Computed values

Task: estimate the r2SCAN result for monoclinic Cu3Pd5 (space group C2/m, No. 12).
Answer: average DOS within approximately ±0.4 eV of the Fermi level 1.144 states/eV per atom and energy difference ΔE with respect to the P4/mmm phase 74.05 meV atom⁻¹

Task: estimate the r2SCAN result for orthorhombic Ni2Pt3CoSi3 (space group Imm2, No. 44) (+0.5% uniaxial strain along [001]).
Answer: a 2.861 angstrom, cell length b 4.254 angstrom, c lattice constant 19.79 angstrom, mass per unit volume 11.66 g cm⁻³, average nearest-neighbour interatomic distance 2.344 angstrom and shortest center-to-vertex distance in the Ni coordination polyhedron 2.239 angstrom

Task: estimate the HSE06 result for LiCa2AgCl6 (space group R3) (at 1 GPa).
Answer: a 6.754 angstrom, c lattice constant 18.40 angstrom, mass per unit volume 2.793 g cm⁻³, average nearest-neighbour interatomic distance 2.603 angstrom, shortest center-to-vertex distance in the Ag coordination polyhedron 2.646 angstrom and d_max from Ag to its first coordination shell 2.938 angstrom

Task: estimate the r2SCAN+rVV10 result for monoclinic TiSCl (space group C2/m, No. 12).
Answer: lowest optical-branch frequency at the BZ center (negative for an imaginary mode) 132.6 cm⁻¹

Q: What does PBEsol give for KBaAs (space group F-43m)?
A: The K0 is 24 GPa.

Q: What does PBEsol give for RbTiBr3 (space group P63/mmc) (-2.4% biaxial strain in the (11-20) plane, other dimensions held)?
A: The calculated electronic band gap is 0.0 eV.

Q: What does PBEsol give for orthorhombic MnRb2F4 (space group Fmmm, No. 69)?
A: The a is 5.982 angstrom, the cell length b is 5.984 angstrom, the c lattice constant is 13.74 angstrom, the mass per unit volume is 4.078 g cm⁻³ and the average nearest-neighbour interatomic distance is 2.295 angstrom.
Experimentally, MnRb2F4 (K2NiF4 type, I4/mmm) has a density of 3.95 g/cm³ (293 K, pycnometry).

Q: What does r2SCAN give for PdNi2In (space group P4/mmm)?
A: The K0 is 166 GPa.

Q: What does MACE-MPA-0 (machine-learned potential) give for tetragonal ordered Ba0.8Sr0.2O (space group I4/m, No. 87)?
A: The atomic volume is 21 Å³/atom.

Q: What does HSE06 give for cubic WSi (space group P213, No. 198) (+3% uniaxial strain along [111])?
A: The average DOS within approximately ±0.2 eV of the Fermi level is 0.395 states/eV per atom.

Q: What does r2SCAN give for B2 TiAu (space group Pm-3m) (at 2.5 GPa)?
A: The average DOS within approximately ±0.2 eV of the Fermi level is 0.777 states/eV per atom, the Fermi velocity averaged over the Fermi surface is 3.592 10⁵ m/s, the spin polarization around the Fermi energy is 19.95 % and the max. atomic spin moment ms is 0.818 μ_B.
Measurements on TiAu (orthorhombic Pmma) at ambient pressure find an ordered moment of 0.15 μB (for Ti, neutron diffraction).

Q: What does LMBJ give for monoclinic HgCd3SSe3 (space group Pm, No. 6)?
A: The calculated electronic band gap is 1.5 eV.

Task: estimate the PBEsol result for Li2TlGaSe2Te2 (space group P1).
Answer: mass per unit volume 5.216 g cm⁻³, average nearest-neighbour interatomic distance 2.529 angstrom, a 7.348 angstrom, cell length b 7.404 angstrom, c lattice constant 8.723 angstrom and mean bond length between the Tl site and its 4 nearest neighbours 2.786 angstrom

Q: What does HISS give for triclinic C7H9NO2Se (space group P1, No. 1) (on the lattice of C7H9NO2S)?
A: The calculated electronic band gap is 5.5 eV.

Q: What does HISS give for monoclinic Cu7Pd3 (space group C2/m, No. 12) (+2.4% uniaxial strain along [001])?
A: The calculated electronic band gap is 0.0 eV.

Q: What does WC give for MoP2 (space group P6/mmm)?
A: The average DOS within approximately ±0.2 eV of the Fermi level is 0.672 states/eV per atom.

Task: estimate the BEEF-vdW result for epsilon-Sn2Au.
Answer: average DOS within approximately ±0.4 eV of the Fermi level 0.382 states/eV per atom

Task: estimate the r2SCAN+D3(BJ) result for monoclinic C4H10N4S2 (space group P21/c, No. 14).
Answer: atomic volume 10 Å³/atom

Task: estimate the rVV10 result for monoclinic C7H8S (space group P21, No. 4).
Answer: mean radius of the first coordination shell around the sulfur site 1.366 angstrom

Q: What does PBEsol give for tetragonal Ag3Hf5 (space group P4/mmm, No. 123)?
A: The ΔEf is -0.1 eV atom⁻¹.

Q: What does v2-sregTM give for tetragonal Ni2SrBa3Sb2O12 (space group P-4m2, No. 115) (on the lattice of Ba3SrNi2Bi2O12)?
A: The average DOS within approximately ±0.4 eV of the Fermi level is 0.555 states/eV per atom, the spin polarization around the Fermi energy is 17.65 % and the max. atomic spin moment ms is 1.133 μ_B.

Task: estimate the HSE06 result for orthorhombic VWNb2O8 (space group Cmmm, No. 65) (remark: not the ground state).
Answer: average DOS within approximately ±0.4 eV of the Fermi level 0.098 states/eV per atom and spin polarization around the Fermi energy 7.35 %

Q: What does PBEsol give for monoclinic AlInCu2O4 (space group P2/m, No. 10) (+1% biaxial strain in the (100) plane, other dimensions held)?
A: The electron band mass is 0.54 mₑ.

Task: estimate the r2SCAN result for tetragonal AlNi2CaSi (space group I-4m2, No. 119) (on the lattice of CaNi2AlGa).
Answer: average DOS within approximately ±0.2 eV of the Fermi level 0.556 states/eV per atom

Q: What does LDA give for trigonal Ir2SrO6 (space group P-31m, No. 162) (+2.25% uniaxial strain along [0001])?
A: The net spin moment is 0.2 μB per atom.

Q: What does r2SCAN+rVV10 give for monoclinic Zr2SOH2Br2 (space group Pm, No. 6)?
A: The calculated Eg^dir is 2.904 eV.

Task: estimate the CHGNet 0.3.0 (machine-learned potential) result for Li2NiPbO4 (space group P2/m).
Answer: K0 82 GPa

Task: estimate the r2SCAN+SOC result for tetragonal Ni8MoV (space group P4/m, No. 83) (+1.6% uniaxial strain along [100]).
Answer: average DOS within approximately ±0.2 eV of the Fermi level 1.090 states/eV per atom

Task: estimate the DD-RSH-CAM result for C2N2S3 (space group Pnma).
Answer: calculated Eg^dir 5.135 eV

Task: estimate the LDA result for monoclinic SnHgAg2Se2Te2 (space group C2, No. 5).
Answer: atomic volume 29 Å³/atom

Task: estimate the SevenNet-0 (machine-learned potential) result for tetragonal CuAg2SiO4 (space group I-4, No. 82).
Answer: lowest optical-branch frequency at the BZ center (negative for an imaginary mode) 29.17 cm⁻¹

Task: estimate the HSE06 result for tetragonal Ag3Au4Pd (space group I4/mmm, No. 139).
Answer: calculated electronic band gap 0.0 eV